DFT results

When ZnNiCd₂F₈ in Immm, orthorhombic is calculated with PBEsol, the magnetic moment is 0.17 μB/atom.
We ran AM05 on FeSi-type CrSi and found that its magnetic moment is 0.00 μB/atom.
We ran WC on Ti2CrN3 in P-3m1 and found that its magnetic moment is 0.32 μB/atom.
When FeCoPtNi in Pmmm (+4.5% shear strain between [010] and [100]) is calculated with PBE, the magnetic moment is 1.42 μB/atom. In the lab, unstrained FeCoPtNi (alloy, Fm-3m) shows a saturation moment per atom of 1.452 μB (50 K, isothermal magnetization).
When TiMo₂CrB₄ in Amm2, orthorhombic ((100) in-plane biaxial strain of +2%, no out-of-plane cell relaxation) is calculated with PBEsol, the magnetic moment is 0.10 μB/atom.
When SrMg₄Ti in P-6m2, hexagonal is calculated with r2SCAN, the magnetic moment is 0.29 μB/atom.
When MnFe₂Pt₃Ni₆ in Pmm2, orthorhombic (+2.4% isotropic strain within the (100) plane) is calculated with AM05, the magnetic moment is 1.18 μB/atom.
We ran r2SCAN on HfVO4 in Cmmm (+2.25% uniaxial strain along [001], other dimensions held) and found that its magnetic moment is 0.17 μB/atom.
We ran SCAN on Fe₂CoPt₃Ni₂ in Pmm2, orthorhombic and found that its magnetic moment is 1.42 μB/atom.
We ran PBEsol on RuFeCoSi in F-43m, cubic and found that its magnetic moment is 1.14 μB/atom. When it is measured, the saturation moment per atom is 1.2 μB (5 K, isothermal magnetisation).
When CoRu in R-3m, rhombohedral is calculated with PBEsol (remark: doubtful), the magnetic moment is 0.29 μB/atom.
When CeB₆ in Pm-3m, cubic is calculated with LDA, the magnetic moment is 0.19 μB/atom.